First-principles data

RS-DDH predicts that S replacing O (S_O) in LiLa₂FeO₆ (R3̄) (1 in 24) (remark: not the ground state) has a calculated largest energy gap near the Fermi level of 1.841 eV, a calculated HOMO-LUMO energy gap ΔEHL of 1.841 eV, a total magnetization of the cell of 12 Bohr magnetons and a largest local magnetic moment (spin contribution) of 2.731 Bohr magnetons.

DFT-PBEsol predicts that a two-dimensional crystal of HfZrS₂Se₂ has a calculated largest energy gap near the Fermi level of 0.588 eV and a calculated HOMO-LUMO energy gap ΔEHL of 0.588 eV.

DD-RSH-CAM predicts that Ge replacing S (Ge_S) (site 1 of 3) in alpha′-Ga₂S₃ (Cc) (1 in 24) (remark: doubtful) has a calculated largest energy gap near the Fermi level of 1.867 eV. Measurements on undoped Ga2S3 (Cc) find a band gap of 3.2 eV.

DFT (LDA) predicts that ScTl₂InBr₆ (R3) has a calculated largest energy gap near the Fermi level of 2.406 eV and a calculated HOMO-LUMO energy gap ΔEHL of 2.406 eV.

r2SCAN+D3(BJ)-ATM gives Si substituting for Ge in ZnGeO3 (Pnma) (1 in 8) a calculated largest energy gap near the Fermi level of 2.986 eV and a calculated HOMO-LUMO energy gap ΔEHL of 2.986 eV.

evGW@r2SCAN gives Mg₃Zn₅Se₄Te₄ (Pm) a calculated largest energy gap near the Fermi level of 2.558 eV and a calculated HOMO-LUMO energy gap ΔEHL of 2.558 eV.

rVV10 predicts that the neutral H interstitial (Hᵢ) in LiOsCl₆ (C2/m) (32-atom cell) has a calculated largest energy gap near the Fermi level of 0.452 eV and a calculated HOMO-LUMO energy gap ΔEHL of 0.000 eV.

hybrid DFT (HSE06) gives the neutral O interstitial (Oᵢ) in HgZn₂SSe₂ (Pm) (24-atom cell) a calculated largest energy gap near the Fermi level of 1.819 eV and a calculated HOMO-LUMO energy gap ΔEHL of 1.819 eV.

MN12-SX predicts that a neutral Se vacancy (V_Se) in CrAsSe (Pca2₁) (24-atom cell) has a calculated largest energy gap near the Fermi level of 0.633 eV, a calculated HOMO-LUMO energy gap ΔEHL of 0.633 eV, a total magnetization of the cell of 24 Bohr magnetons and a largest local magnetic moment (spin contribution) of 3.561 Bohr magnetons.

PBEsol+U gives Cr replacing Cd (Cr_Cd) in CdCN₂ (R3̄m) (1 in 8) a calculated largest energy gap near the Fermi level of 1.409 eV and a calculated HOMO-LUMO energy gap ΔEHL of 0.000 eV.

DFT (r2SCAN) predicts that Se substituting for Te (next to 2 Be and 2 Zn) in BeZn3Te4 (P-4m2) (1 in 16) has a calculated largest energy gap near the Fermi level of 2.073 eV and a calculated HOMO-LUMO energy gap ΔEHL of 2.073 eV.

DFT (r2SCAN) gives neutral Se on the B site (Se_B) in K₂B₂Se₇ (P1̄) (44-atom cell) a calculated largest energy gap near the Fermi level of 0.833 eV and a calculated HOMO-LUMO energy gap ΔEHL of 0.375 eV.

LC-ωPBE predicts that Mn replacing Cr (Mn_Cr) in Zn₂CrAl₃O₈ (R3̄m) (1 in 4) has a calculated largest energy gap near the Fermi level of 8.415 eV, a calculated HOMO-LUMO energy gap ΔEHL of 8.415 eV, a total magnetization of the cell of 13 Bohr magnetons and a largest local magnetic moment (spin contribution) of 3.479 Bohr magnetons.

HISS predicts that Se replacing S (Se_S) in KCrS₂O₈ (P3̄) (1 in 6) has a calculated largest energy gap near the Fermi level of 6.169 eV, a calculated HOMO-LUMO energy gap ΔEHL of 6.169 eV, a total magnetization of the cell of 9 Bohr magnetons and a largest local magnetic moment (spin contribution) of 2.609 Bohr magnetons.

DFT (LDA) predicts that Se replacing O (Se_O) in Ba₂ZrSnO₆ (Fm3̄m) (1 in 24) has a calculated largest energy gap near the Fermi level of 3.105 eV and a calculated HOMO-LUMO energy gap ΔEHL of 3.105 eV. As measured, undoped BaZr0.5Sn0.5O3 (alloy, Pm-3m) has a band gap of 4.2 eV (UV-vis diffuse reflectance at room temperature).

DFT (r2SCAN) gives Ta substituting for Ag (5-fold site) in Ag6SiSO8 (I41/amd) (1 in 12) a calculated largest energy gap near the Fermi level of 0.283 eV and a calculated HOMO-LUMO energy gap ΔEHL of 0.000 eV.

hybrid DFT (HSE06) gives Si substituting for In (next to 1 As and 3 P) in In2Ga2P3As (Cm) (12.5% Si) a calculated largest energy gap near the Fermi level of 1.198 eV and a calculated HOMO-LUMO energy gap ΔEHL of 0.000 eV.

HSE06+D3(BJ) gives WMoS₃Te (R3m) a calculated largest energy gap near the Fermi level of 0.869 eV and a calculated HOMO-LUMO energy gap ΔEHL of 0.869 eV.

DD-r2SCANH gives Ru replacing vanadium (Ru_V) in monoclinic LaVO₄ (1 in 4) a calculated largest energy gap near the Fermi level of 3.137 eV, a calculated HOMO-LUMO energy gap ΔEHL of 3.137 eV, a total magnetization of the cell of 1 Bohr magnetons and a largest local magnetic moment (spin contribution) of 0.552 Bohr magnetons. In the lab, undoped LaVO4 (monoclinic monazite, P21/c) shows a band gap of 3.4 eV (powder, 300 K, diffuse reflectance).

HISS predicts that Ga4As3Sb (I-42m) has a calculated largest energy gap near the Fermi level of 1.336 eV and a calculated HOMO-LUMO energy gap ΔEHL of 1.336 eV. In experiments on GaAs0.75Sb0.25 (alloy, F-43m), the band gap is 1.08 eV (film, 300 K, photoemission).

hybrid DFT (HSE06) predicts that Li replacing Mo (Li_Mo) in molybdite (MoO₃) (25% Li) has a calculated largest energy gap near the Fermi level of 2.156 eV, a calculated HOMO-LUMO energy gap ΔEHL of 2.156 eV, a total magnetization of the cell of 3 Bohr magnetons and a largest local magnetic moment (spin contribution) of 0.825 Bohr magnetons. In the lab, undoped MoO3 (Pnma) shows a band gap of 2.9 eV (direct).

HISS gives Mo substituting for Sn (3-fold site) in Sn3O4 (P21/c) (1 in 12) a calculated largest energy gap near the Fermi level of 0.634 eV, a calculated HOMO-LUMO energy gap ΔEHL of 0.289 eV, a total magnetization of the cell of 2 Bohr magnetons and a largest local magnetic moment (spin contribution) of 1.551 Bohr magnetons. As measured, Sn3O4 (P21/c) has a band gap of 2.61 eV (nanostructure, diffuse reflectance).

DFT (r2SCAN) predicts that Mg2Zn6S7Se (P3m1) has a calculated largest energy gap near the Fermi level of 2.244 eV and a calculated HOMO-LUMO energy gap ΔEHL of 2.244 eV.

RS-DDH gives As substituting for S in Zn4O3S (I-42m) (1 in 4) a calculated largest energy gap near the Fermi level of 0.308 eV, a calculated HOMO-LUMO energy gap ΔEHL of 0.000 eV, a total magnetization of the cell of 1 Bohr magnetons and a largest local magnetic moment (spin contribution) of 0.316 Bohr magnetons.